First-principles data

[PBEsol] SnGeSi2O8 (Imm2), -1.2% biaxial strain in the (100) plane: energy relative to the unstrained cell = 5.781 meV/atom, mean in-plane stress, positive in tension = -8.086 GPa
[PBE+D3(BJ)] Mg₂O₅Zn₃ (Imm2, no. 44), under uniaxial strain of -2% in the [100] direction (remark: doubtful): hole mass (harmonic mean over directions) = 1.165 m_e
[PBE] Li₄Mn₃Nb₃O₁₆Te₂ (Cm, no. 8) (remark: not the ground state): largest spin moment on one atom = 3.978 μB
[PBE] O₆PbSnTi₂ (P4/mmm, no. 123): formation energy = -2.21 eV/atom
[PW91] Mg₃O₄Zn (Pm3̄m, no. 221) (remark: doubtful: it includes the strain energy of another functional's geometry): formation energy = -2.47 eV/atom
[PBE] InN₇Sc₃Y₃ (R3m, no. 160), under uniaxial strain of +1.5% in the [0001] direction: mean transverse strain = -0.273 %
[HSE06] InGaN2 (R3m): calculated band gap = 1.25 eV [measured: In0.5Ga0.5N (alloy, wurtzite, P63mc): band gap 1.75 eV (film, 295 K, optical absorption)]
[PBE] B₂Ca₃Co₁₃ (P6/mmm, no. 191): magnetic moment = 0.93 μB/atom
[PBE0@PBE] InAl5P3As3 (Cm): calculated smallest direct gap = 2.717 eV
[PBEsol] GeSSe (Cc, no. 9): volume = 25.4 Å³/atom
[EAM (force field)] Fe₂PdPt (Pmmm, no. 47): lowest optical phonon at the zone centre (negative if imaginary) = 81.80 cm⁻¹
[PBE] CoFe₆Si₆Zr₄ (Im3̄m, no. 229): formation energy = -0.66 eV/atom